First-principles data

crystal; symmetry; functional; result; experiment
cubic double perovskite Ba2ZnWO6; -; DFT-HSE06; theoretical VBM–CBM gap 4.5 eV; -
cubic HfOs; #221; DFT-r2SCAN; "modulus of elasticity in shear 131 GPa; elastic modulus 331 GPa"; -
LaMnFeO6; P312; DFT-r2SCAN; ΔH_f -2.3 eV per atom; -
tetragonal KMnSb; #129; DFT-PBE; net spin moment 0.0 μB/atom; -
trigonal K6BeMoO3F8; #156; DFT-r2SCAN; ΔH_f -2.9 eV per atom; -
B2 ZrCo; #221; DFT-PBEsol; cell volume per atom 15 Å³/atom; volume = 16.29 Å³/atom (diffraction)
tetragonal NdMnSiH; #129; DFT-r2SCAN; ΔH_f -0.7 eV per atom; -
Ni2In-type MnCoSi; #194; DFT-r2SCAN; cell volume per atom 12 Å³/atom; MnCoSi (Pnma): volume = 12.27 Å³/atom (diffraction)
tetragonal CsFe2AsSe; #107; DFT-r2SCAN; "crystal density 5.38 g cm⁻³; crystal binding energy relative to isolated atoms 3.65 eV per atom"; -
tapiolite-(Mn) (MnTa2O6); -; DFT-r2SCAN; theoretical VBM–CBM gap 1.7 eV; -
Mn3Co2Si3; P63/mcm; DFT-r2SCAN; theoretical VBM–CBM gap 0.0 eV; -
rhombohedral NiCrO3; #155; r2SCAN+U; "crystal density 5.54 g cm⁻³; ΔE vs. competing phases 60 meV/atom; DOS(E_F) 0.31 per eV per atom"; -